Computed values

1. tetragonal YTi2Co2(100) surface in #139, 8.2 Å slab: DFT (PBEsol) workfunction 3.81 eV
2. TaNbC2 in P-6m2, B substituting for C (next to 3 Nb and 2 Ta), 1 in 16: r2SCAN meta-GGA a 3.704 Å, c 4.433 Å, ⟨d⟩ from the doped site to its 5 NNs 2.207 Å, change in average atomic volume 0.560 %
3. Ni2In3 in P-3m1, V substituting for Ni, 1 in 12: HSE06 hybrid DFT ΔE_sub 1.03 eV
4. tetragonal Ba2Ag2SeTeF2 in #99: HSE12 theoretical bandgap 2.52 eV
5. RbO4I in I41/a: HSE06 hybrid DFT (remark: doubtful: two programs disagree under PBEsol) theoretical bandgap 4.72 eV
6. orthorhombic copper germanate, zinc dopant on a copper site, 1/6 substitution: r2SCAN0 (remark: not the ground state) theoretical largest spacing between adjacent energy levels near the Fermi level 4.449 eV, theoretical energy gap between occupied and unoccupied states 4.449 eV, net magnetic moment of the simulation cell (spin only) 5 μ_B, highest spin magnetic moment among all atomic sites 0.809 μ_B [experiment: undoped CuGeO3 (Pmma): optical gap 3.5 eV (roughly, at an unstated temperature, from the absorption edge)]
7. SrLaAuSTe2 in Cmcm, neutral S vacancy, 36-atom cell: sX-LDA theoretical largest spacing between adjacent energy levels near the Fermi level 1.160 eV, theoretical energy gap between occupied and unoccupied states 1.160 eV
8. Föppl-structure lithium peroxide, zinc dopant on a lithium site (site 1 of 2), 1/36 substitution: DFT (PBEsol) theoretical largest spacing between adjacent energy levels near the Fermi level 1.318 eV, theoretical energy gap between occupied and unoccupied states 0.000 eV [experiment: undoped LiO (P63/mmc): optical gap 3.0 eV (powder, 295 K, UV/Vis diffuse reflectance)]
9. cubic Mn2VSi in #216: MACE-MPA-0 (machine-learned potential) atomic volume 11.4 A^3/atom
10. rhombohedral Ga3B2P3Sb2(11-20) surface in #160, 7.5 Å slab: r2SCAN+SOC (remark: doubtful: it includes the strain energy of another functional's geometry) E_surf 0.47 J/m²
11. orthorhombic Hg3STe2 in #44: PET-MAD-S 1.6 (machine-learned potential) (remark: without LO-TO splitting) highest-frequency Γ mode without LO–TO splitting 237 1/cm
12. Sr3PbTe4 in Pmmm, neutral H interstitial, 32-atom cell: r2SCAN meta-GGA maximum host-atom displacement 0.198 Å
13. trigonal NaFeO6I(11-20) surface in #149, 7.5 Å slab: HISS (remark: doubtful) CBM depth below vacuum 8.55 eV
14. IrSi in P21/c, (010) surface, 20.5 Å film: HISS (remark: doubtful: it includes the strain energy of another functional's geometry) E_surf 2.54 J/m²
15. In4Ga2B2As7N in Cm, far pair: r2SCAN+D3(BJ) (remark: doubtful: the reference from which the result counts may be unsound) pairwise interaction energy ΔE_int (positive = repulsive) -0.162 eV
16. Ba4MgIn in P4/mmm: WC density of electronic states g(E) within roughly 0.4 eV on either side of the Fermi level 0.897 states/eV per atom
17. LaPtSb in P63mc, neutral La interstitial, 24-atom cell: HSE06 hybrid DFT density of electronic states g(E) within roughly 0.4 eV on either side of the Fermi level 0.346 states/eV per atom
18. Sr2Sc2O5 in C2/m, (010) surface, 4.1 Å film: HSE06 hybrid DFT E_surf 0.97 J/m²
19. tetragonal CaMg5Sc4 in #123: HISS density of electronic states g(E) within roughly 0.4 eV on either side of the Fermi level 0.685 states/eV per atom
20. LaAg2Si2 in I4/mmm, (100) surface, 6.4 Å film: DFT-LDA workfunction 4.20 eV
21. AgAlS2 in R-3m, (11-20) surface, 12.3 Å film: HSE06 hybrid DFT (remark: doubtful: it includes the strain energy of another functional's geometry) E_surf 0.46 J/m²
22. V4Mo2MnFe in Pmm2: HSE06 hybrid DFT density of electronic states g(E) within roughly 0.4 eV on either side of the Fermi level 0.372 states/eV per atom, G_Hill 116.1 GPa, modulus of elasticity (Hill average) 302.0 GPa, highest zone-center phonon frequency of the computed cell 331.0 1/cm, VRH Poisson's ratio 0.301, polycrystalline longitudinal sound velocity 7.055 km/s
23. trigonal FeCo3 in #164: r2SCAN meta-GGA (remark: doubtful) softest optical mode frequency at q = 0 (negative if unstable) -118.3 1/cm
24. rhombohedral Fr2HCl in #166, neutral francium self-interstitial, simulation box of 28 atoms: RS-DDH (remark: doubtful) net magnetic moment of the simulation cell (spin only) 1 μ_B